Benchmark for Tl4GeS4 (Cc)

### Volume
| source | value | notes |
|---|---|---|
| DFT-r2SCAN | 28.7 Å³/atom | calculated |
| r²SCAN+rVV10 | 27.3 Å³/atom | calculated |
| lab | 27.51 Å³/atom | diffraction |